- CuBiW₂O₈ [#1], -0.5% biaxial strain parallel to (001): PBEsol lattice constant a 4.984 Å, lattice constant b 5.992 Å, lattice constant c 6.191 Å, density 8.049 g/cm³, mean distance to the nearest neighbour 1.868 Å, shortest distance from Cu to its first shell of neighbours 1.818 Å; vs experimental value: CuBiW2O8 (P1): a = 6.074, b = 6.083, c = 5.006 Å (crystal structure determination, on the paper's own axes)
- InGa₂N₃ [#44], at 2.5 gigapascals: PBEsol lattice constant a 3.261 Å, lattice constant b 9.834 Å, lattice constant c 4.647 Å, density 6.602 g/cm³, mean distance to the nearest neighbour 1.967 Å, shortest distance from N to its first shell of neighbours 1.933 Å
- lithium hexafluorophosphate (LiPF₆) [#225]: PBEsol lattice constant a 7.289 Å, density 2.605 g/cm³, mean distance to the nearest neighbour 1.673 Å; vs experimental value: LiPF6 (R-3): density = 2.84 g/cm³
- ZnAsP [#24]: r2SCAN lattice constant a 4.295 Å, lattice constant b 7.193 Å, lattice constant c 7.753 Å, density 4.750 g/cm³, mean distance to the nearest neighbour 2.357 Å
- TaMo₃Se₇Te [#156]: r²SCAN+D3(BJ) lattice constant a 3.369 Å, lattice constant c 26.13 Å, density 7.430 g/cm³, mean distance to the nearest neighbour 2.559 Å, shortest distance from Se to its first shell of neighbours 2.525 Å, longest distance from Se to its first shell of neighbours 2.574 Å
- YAgSSe [#166]: r2SCAN lattice constant a 4.400 Å, lattice constant c 33.41 Å, density 5.473 g/cm³, mean distance to the nearest neighbour 2.698 Å
- Ba₂Sn₃O₈ [#12], -0.75% biaxial strain parallel to (001): HSE06 lattice constant a 12.51 Å, lattice constant b 6.434 Å, lattice constant c 5.492 Å, density 6.056 g/cm³, mean distance to the nearest neighbour 2.138 Å, shortest distance from Sn to its first shell of neighbours 2.049 Å
- monoclinic copper germanium sulfide, +1.5% biaxial strain parallel to (010): r2SCAN lattice constant a 6.519 Å, lattice constant b 11.09 Å, lattice constant c 6.540 Å, density 4.396 g/cm³, mean distance to the nearest neighbour 2.258 Å, shortest distance from S to its first shell of neighbours 2.217 Å; vs experimental value: Cu2GeS3 (Cc): a = 6.439, b = 11.316, c = 6.416 Å (powder XRD, on the paper's own axes); unstrained Cu2GeS3 (Cc): density = 4.36 g/cm³
- Ga₂AlInAs₃Sb [#8], +2% biaxial strain parallel to (100): r2SCAN lattice constant a 8.336 Å, lattice constant b 8.512 Å, lattice constant c 7.342 Å, density 4.938 g/cm³, mean distance to the nearest neighbour 2.532 Å, shortest distance from Al to its first shell of neighbours 2.494 Å
- CdI2-type nickel dioxide, uniaxial strain ∥ [11̄00]: +1.6%: HSE06+D3 lattice constant a 2.791 Å, density 4.938 g/cm³, mean distance to the nearest neighbour 1.848 Å, shortest distance from Ni to its first shell of neighbours 1.848 Å, longest distance from Ni to its first shell of neighbours 1.858 Å, mean transverse strain -0.449 %
- RuPt₂Au [#123]: r2SCAN lattice constant a 2.772 Å, lattice constant c 8.015 Å, density 18.56 g/cm³, mean distance to the nearest neighbour 2.708 Å
- cubic perovskite potassium tantalate, uniaxial strain ∥ [111]: -2%: r2SCAN lattice constant a 3.979 Å, density 7.068 g/cm³, mean distance to the nearest neighbour 2.150 Å, shortest distance from Ta to its first shell of neighbours 1.990 Å, longest distance from Ta to its first shell of neighbours 1.990 Å, mean transverse strain 0.570 %; vs experimental value: unstrained KTaO3 (cubic perovskite, Pm-3m): a = 3.989 Å, density = 7.022 g/cm³ (calculated from crystal structure)
- AlB2-type scandium diboride [#191]: r2SCAN lattice constant a 3.142 Å, lattice constant c 3.527 Å, density 3.666 g/cm³, mean distance to the nearest neighbour 2.053 Å, mean distance from Sc to its 12 nearest neighbours 2.530 Å; vs experimental value: a = 3.15, c = 3.504 Å (single crystal, 213 K, single-crystal X-ray diffraction), density = 3.67 g/cm³ (hexagonal, theoretical density)
- Zr2TaNbO8F2 [P2], +1.5% biaxial strain in the (001) plane: HSE06 lattice constant a 6.292 Å, lattice constant b 4.184 Å, lattice constant c 7.168 Å, density 5.476 g/cm³, mean distance to the nearest neighbour 1.946 Å, shortest distance from Zr to its first shell of neighbours 2.035 Å
- orthorhombic copper germanium selenide [#44], -1% biaxial strain parallel to (001): r2SCAN lattice constant a 3.947 Å, lattice constant b 11.61 Å, lattice constant c 5.607 Å, density 5.645 g/cm³, mean distance to the nearest neighbour 2.380 Å, shortest distance from Ge to its first shell of neighbours 2.369 Å; vs experimental value: Cu2GeSe3 (Imm2): a = 5.589, c = 5.485 Å (298 K, on the paper's own axes); unstrained Cu2GeSe3 (Imm2): density = 5.57 g/cm³
- BaSrTe₂ [#123]: r2SCAN lattice constant a 4.880 Å, lattice constant c 6.901 Å, density 4.851 g/cm³, mean distance to the nearest neighbour 3.450 Å, shortest distance from Sr to its first shell of neighbours 3.450 Å, longest distance from Sr to its first shell of neighbours 3.451 Å
- P₂Se [#11]: r²SCAN+D3(BJ) lattice constant a 5.284 Å, lattice constant b 3.376 Å, lattice constant c 7.435 Å, density 3.706 g/cm³, mean distance to the nearest neighbour 2.269 Å, β of the conventional cell 107.8 °
- Ba₃Pd₃Zn₃GaSi₂ [#8]: PBEsol lattice constant a 7.513 Å, lattice constant b 13.01 Å, lattice constant c 6.206 Å, density 6.304 g/cm³, mean distance to the nearest neighbour 2.683 Å, β of the conventional cell 113.8 °
- TaP [I41md]: r2SCAN lattice constant a 3.322 Å, lattice constant c 11.41 Å, density 11.18 g/cm³, mean distance to the nearest neighbour 2.525 Å, shortest distance from P to its first shell of neighbours 2.525 Å, longest distance from P to its first shell of neighbours 2.534 Å; vs experimental value: a = 3.319, c = 11.341 Å (NbAs type), density = 10.9 g/cm³ (NbAs type)
- HgZn₂S₂Te [#156]: r2SCAN lattice constant a 4.077 Å, lattice constant c 20.38 Å, density 5.923 g/cm³, mean distance to the nearest neighbour 2.437 Å
- Rh₂Ni₃ [#139]: r2SCAN lattice constant a 2.599 Å, lattice constant c 17.90 Å, density 10.49 g/cm³, mean distance to the nearest neighbour 2.542 Å
- H₅NBr₂ [#44]: HSE06+D3 lattice constant a 5.840 Å, lattice constant b 6.130 Å, lattice constant c 7.222 Å, density 2.298 g/cm³, mean distance to the nearest neighbour 1.273 Å, shortest distance from Br to its first shell of neighbours 1.491 Å
- In₄GaAs₄Sb [#119]: r2SCAN lattice constant a 4.321 Å, lattice constant c 30.59 Å, density 5.525 g/cm³, mean distance to the nearest neighbour 2.624 Å, shortest distance from Ga to its first shell of neighbours 2.526 Å, longest distance from Ga to its first shell of neighbours 2.526 Å
- ZnBi₂F₈ [#12]: HSE06 lattice constant a 9.918 Å, lattice constant b 7.307 Å, lattice constant c 4.816 Å, density 6.462 g/cm³, mean distance to the nearest neighbour 2.082 Å, β of the conventional cell 110.7 °
- CaYIr4 [F-43m]: r2SCAN lattice constant a 7.532 Å, density 13.96 g/cm³, mean distance to the nearest neighbour 2.815 Å
- tetragonal scheelite bismuth vanadate, +1% biaxial strain parallel to (001): r2SCAN lattice constant a 5.173 Å, lattice constant c 11.50 Å, density 6.994 g/cm³, mean distance to the nearest neighbour 1.848 Å, shortest distance from O to its first shell of neighbours 1.726 Å, longest distance from O to its first shell of neighbours 1.726 Å; vs experimental value: unstrained BiVO4 (pucherite, Pbcn): density = 6.63 g/cm³ (calculated from unit cell, X-ray); unstrained BiVO4 (tetragonal scheelite type, I41/a): a = 5.147, c = 11.722 Å
- Zn₅S₂SeTe₂ [#160]: r2SCAN lattice constant a 4.061 Å, lattice constant c 49.76 Å, density 5.083 g/cm³, mean distance to the nearest neighbour 2.440 Å
- LiNbO3-type ZnGeO3 [R3c], -1% uniaxial strain along [11-20]: r2SCAN lattice constant a 5.017 Å, lattice constant c 13.08 Å, density 6.542 g/cm³, mean distance to the nearest neighbour 1.887 Å, shortest distance from Ge to its first shell of neighbours 1.862 Å, longest distance from Ge to its first shell of neighbours 1.958 Å
- Pb₆S₂Se₃Te [#10]: r2SCAN lattice constant a 7.552 Å, lattice constant b 4.361 Å, lattice constant c 10.69 Å, density 7.887 g/cm³, mean distance to the nearest neighbour 3.049 Å, β of the conventional cell 90.09 °
- cubic boron phosphide: r2SCAN lattice constant a 4.532 Å, density 2.982 g/cm³, mean distance to the nearest neighbour 1.962 Å, shortest distance from P to its first shell of neighbours 1.962 Å, longest distance from P to its first shell of neighbours 1.962 Å; vs experimental value: a = 4.534 Å (zinc blende, single crystal, X-ray diffraction), density = 2.9 g/cm³ (sphalerite, low-temperature form)
- Ca5Cu [P4/mmm]: r2SCAN lattice constant a 3.718 Å, lattice constant c 15.38 Å, density 2.062 g/cm³, mean distance to the nearest neighbour 3.420 Å, mean distance from Cu to its 8 nearest neighbours 3.121 Å
- Co₃GaAl₂ [#123]: r2SCAN lattice constant a 2.832 Å, lattice constant c 8.479 Å, density 7.338 g/cm³, mean distance to the nearest neighbour 2.449 Å